We ran HSE06@PBE on the (10-10) surface of wurtzite GaP in P63mc (9.9 Å film) and found that its computed minimum direct energy gap is 2.228 eV. Experiment gives GaP (P63mc) a band gap of 2.19 eV (nanostructure, film, 10 K, photoluminescence excitation). We ran DFT (LDA) on Al substituting for Hf in HfSnS4 in P-3m1 (1 in 4) and found that its computed maximum bandgap in the neighbourhood of the Fermi energy is 0.603 eV and its computed E_gap (HOMO-LUMO) is 0.000 eV. When ZnMg3Te4 in R3m is calculated with DFT (PBEsol), the a-axis length is 17.96 Å and the lattice constant c is 11.00 Å. We ran PET-MAD-S 1.6 (machine-learned potential) on a (001)-oriented surface of Sn2AgLi2 in I41/amd (14.9 Å thick film) and found that its E_surf is 1.12 J/m2. We ran DFT (PBE) on B on the C site (site 2 of 6) in HfSi5C6 in Pm (substituted fraction x = 1/12) and found that its substitutional energy is 1.73 eV. When Sc2InGa2N5 in Cm is calculated with DFT (PBE), the density is 6.124 g cm⁻³, the mean nearest-neighbor separation is 2.135 Å, the a-axis length is 10.34 Å, the lattice parameter b is 3.148 Å, the lattice constant c is 7.782 Å and the cell angle beta (conventional cell) is 117.5 degrees. When the (010) surface of cotunnite-type CaH2 in Pnma (8.8 Å film) is calculated with DFT (r2SCAN), the E_surf is 0.73 J/m2. When a (100)-oriented surface of Co2CSe in Pmn21 (7.0 Å thick film) is calculated with DFT (PBE), the mean nearest-neighbor separation is 1.932 Å, the distance between the top and bottom atomic planes of the slab is 7.000 Å and the min. internuclear distance is 1.776 Å.